First-principles data

Compound; Symmetry; lab value; Functional; Volume [Å³ per atom]
monoclinic Na3NbO4; P2/c; Na3NbO4 (C2/m): volume = 12.16 Å³/atom (20 K, diffraction); r2SCAN meta-GGA; 12
rhombohedral Ta3Nb3Sn2; R32; -; GGA-PBE; 19
hexagonal Sr2AgZn2P3; P63/mmc; -; r2SCAN meta-GGA; 22
hexagonal CsKS; P63mc; -; GGA-PBE; 37
NaSbO3; C2/m; NaSbO3 (R-3): volume = 12.92 Å³/atom (diffraction); r2SCAN meta-GGA; 14
orthorhombic U2MnC3; Immm; -; r2SCAN meta-GGA; 13
Ba9Hf7O21(OH)4; P1; -; HSE06 hybrid DFT; 14
MnWI5; C2221; -; r²SCAN+U+rVV10; 37